Crystal & Space group & System & Theory & Result & lab value \\
\hline
HgAsO$_3$ & P$\bar{3}$1m & - & r2SCANh & total magnetic moment per atom 0.00 μ_B/atom & - \\
Fe$_2$AuF$_3$ & C2 & double counting: following, kelvin: 600 & PBEsol+DMFT at 600 K & proportion of states on the magnetic ions at the poorer edge of the DMFT band gap, defined as 0 if the gap is absent or set by a broad band 14 % & - \\
CaCO$_3$ (calcium carbonate) & P321 & - & HSE06 & E$_f$ -2.34 eV/atom & CaCO3 (phase not stated): formation enthalpy = -1207.1 kJ/mol (298 K, polymorph not named, listed separately from calcite) \\
Ba(OH)$_2$·H$_2$O & Cm & - & r2SCAN & total magnetic moment per atom 0.00 μ_B/atom & - \\
CmHfTa3C5 & P21/m & - & r2SCAN & atomic volume 12.2 Å^3/atom & - \\
Rb2KAuSe2 & R3m & - & PBEsol & density 4.38 g/cm³ & - \\
BaFe$_2$O$_4$ (barium monoferrite) & Ama2 & - & r2SCAN+U+rVV10 & atomic volume 16.0 Å^3/atom & BaFe2O4 (Cmc21): volume = 15.47 Å³/atom (diffraction) \\
Ta2NiP & Amm2 & - & r2SCAN & density 13.16 g/cm³; formation energy with respect to competing phases 30 meV per atom; cohesive energy E$_c$ 6.72 eV/atom; DOS at the Fermi level 0.39 per eV per atom & - \\
IO$_2$ (iodine dioxide) & C2 & - & diffusion Monte Carlo on cohesion (with LDA's fixed nodes) & DMC atomization energy per atom 2.24 eV/atom & - \\
Gd$_2$Mn$_2$I & P6$_3$/mmc & - & r2SCAN+rVV10 & highest magnetic moment on any atom 7.23 Bohr magnetons; volume magnetization μ$_{0M}$ 0.00 T; absolute value of the spin polarization at E$_F$ 0.0 % & - \\
LiRuZn$_2$ & Fm$\bar{3}$m & - & r2SCAN & compression modulus 121 GPa & - \\
Ca$_2$CuZn$_2$P$_3$ & P6$_3$/mmc & - & HSEsol & computed smallest direct gap 1.25 eV; density 4.14 g/cm³; formation energy with respect to competing phases -1 meV per atom & - \\
PtGeBr$_6$ & R$\bar{3}$ & - & HSE06 & computed smallest direct gap 1.88 eV & - \\
NaAuF$_4$ (sodium tetrafluoroaurate) & Pcca & - & r2SCAN & atomic volume 14.3 Å^3/atom & NaAuF4 (I4/mcm): volume = 13.90 Å³/atom (diffraction) \\
SrB$_2$O$_3$F$_2$ & P31m & - & r2SCAN & atomic volume 9.8 Å^3/atom & - \\
VO$_2$ (vanadium dioxide) & P2$_1$ & - & r2SCAN+U & E$_f$ -2.42 eV/atom & V2O4 (alpha, P21/c): formation enthalpy = -1427.2 kJ/mol (298 K) \\